{"formula": "MnP-type molybdenum monoarsenide", "xc": "r2SCAN+rVV10", "magnetic moment [Bohr magnetons per atom]": 0.00}
{"formula": "TiTaN3", "sg": "R3c, no. 161", "case": "(11-20) surface plane", "xc": "DFT-r2SCAN", "γ_surf [J m⁻²]": 1.69}
{"formula": "LiSrCl3", "sg": "Cmcm, no. 63", "xc": "r2SCAN0", "calculated minimum vertical gap between the valence and conduction bands [eV]": 7.86, "mass density [g/cm3]": 2.98, "energy above the lowest-energy combination of other phases [meV per atom]": 20}
{"formula": "RbNiMoO4F", "sg": "C2/c, no. 15", "xc": "DFT-r2SCAN", "volume per atom [Å³ per atom]": 15.2}
{"formula": "ScCrF5", "sg": "C2/c", "xc": "r2SCAN+U", "remark": "the magnetic order is undecided", "magnetic moment [Bohr magnetons per atom]": 0.57}
{"formula": "ZrO2", "sg": "C2/m", "xc": "DFT-r2SCAN", "bulk modulus [GPa]": 99, "experimental value": "ZrO2 (P21/c): bulk modulus 159 GPa (powder, 298 K, synchrotron X-ray diffraction under hydrostatic pressure)"}
{"formula": "Nb4Ge3", "sg": "I4/mcm, no. 140", "xc": "DFT-r2SCAN", "volume per atom [Å³ per atom]": 18.2}
{"formula": "FeV2O5", "sg": "P-1", "xc": "r2SCAN+U", "bulk modulus [GPa]": 126}
{"formula": "Mg3SiPN5", "sg": "P1, no. 1", "xc": "r2SCAN+rVV10", "magnetic moment [Bohr magnetons per atom]": 0.00}
{"formula": "V3PdAu2", "sg": "Pmmn", "case": "(102) surface", "xc": "DFT-r2SCAN", "remark": "perhaps lowered by a distortion", "γ_surf [J m⁻²]": 1.69}
{"formula": "NiCO3·5H2O", "sg": "P1", "xc": "r2SCAN+rVV10", "volume per atom [Å³ per atom]": 8.0}
{"formula": "Ba2CuTaTe5", "sg": "Cmcm, no. 63", "xc": "DFT-r2SCAN", "magnetic moment [Bohr magnetons per atom]": 0.00}
{"formula": "PdSi6", "sg": "P3m1, no. 156", "xc": "DFT-r2SCAN", "mass density [g/cm3]": 3.40, "energy above the lowest-energy combination of other phases [meV per atom]": 37, "E_coh [eV atom⁻¹]": 4.70, "density of states at the Fermi energy [per eV per atom]": 0.13}
{"formula": "(KrF2)2·HF", "sg": "Cm, no. 8", "xc": "diffusion Monte Carlo on cohesion (with LDA's fixed nodes)", "cohesive energy E_coh from diffusion quantum Monte Carlo [eV atom⁻¹]": 1.12}
{"formula": "W4MnB4", "sg": "Immm", "xc": "DFT-r2SCAN", "modulus of elasticity in shear [GPa]": 204, "modulus of elasticity [GPa]": 497}
{"formula": "C3Sb5As", "sg": "P-3, no. 147", "xc": "r2SCAN+rVV10", "mass density [g/cm3]": 5.86, "energy above the lowest-energy combination of other phases [meV per atom]": 18, "density of states at the Fermi energy [per eV per atom]": 0.07}
{"formula": "CaAlO2", "sg": "P2_1/c, no. 14", "xc": "DFT-r2SCAN", "E_form [eV atom⁻¹]": -2.97}
{"formula": "Sr5V6O18", "sg": "Pmmm", "xc": "DFT-r2SCAN", "modulus of elasticity in shear [GPa]": 117, "modulus of elasticity [GPa]": 291}
{"formula": "Na3BP2O8", "sg": "C2/c, no. 15", "xc": "DFT-r2SCAN", "calculated minimum vertical gap between the valence and conduction bands [eV]": 6.04}
{"formula": "Hf2GeO2", "sg": "C2/m, no. 12", "xc": "DFT-r2SCAN", "magnetic moment [Bohr magnetons per atom]": 0.00}
{"formula": "Ta4NiH5", "sg": "F222, no. 22", "xc": "DFT-r2SCAN", "volume per atom [Å³ per atom]": 9.6}
{"formula": "NbGa3B2", "sg": "P-1, no. 2", "case": "without spin polarization", "xc": "DFT-r2SCAN", "volume per atom [Å³ per atom]": 14.3}
{"formula": "ZnScO2", "sg": "P3, no. 143", "xc": "DFT-r2SCAN", "magnetic moment [Bohr magnetons per atom]": 0.01}
{"formula": "Bi2RuO5", "sg": "P1, no. 1", "xc": "r2SCAN+rVV10", "magnetic moment [Bohr magnetons per atom]": 0.00}
{"formula": "GaGe3N5", "sg": "P1, no. 1", "xc": "DFT-r2SCAN", "E_form [eV atom⁻¹]": -0.16}
{"formula": "NbMnP", "sg": "Pnma, no. 62", "xc": "DFT-PBEsol", "remark": "the magnetic order is undecided", "magnetic moment [Bohr magnetons per atom]": 0.31}
{"formula": "SrMn2Ge", "sg": "I4/mmm, no. 139", "xc": "DFT-r2SCAN", "calculated electronic band gap [eV]": 0.00}
{"formula": "BaZnO", "sg": "Cmcm, no. 63", "xc": "DFT-r2SCAN", "E_form [eV atom⁻¹]": -1.82}
{"formula": "antifluorite Rb2Te", "sg": "Fm-3m", "case": "(110) surface", "xc": "r2SCAN+rVV10", "γ_surf [J m⁻²]": 0.24}
{"formula": "NaTi2VN4", "sg": "R-3m, no. 166", "xc": "DFT-PBEsol", "magnetic moment [Bohr magnetons per atom]": 0.00}
{"formula": "AlBN2", "sg": "R-3m, no. 166", "xc": "DFT-r2SCAN", "volume per atom [Å³ per atom]": 9.3}
{"formula": "CoCr4Te8", "sg": "P-3m1, no. 164", "xc": "DFT-r2SCAN", "self-consistent anisotropy field Ba at the r2SCAN level [T]": 2.5, "magnetic hardness parameter κ (self-consistent r2SCAN)": 1.74, "(BH)max upper limit (r2SCAN, self-consistent) [kJ/m³]": 34, "μ_0M (r2SCAN) [T]": 0.41}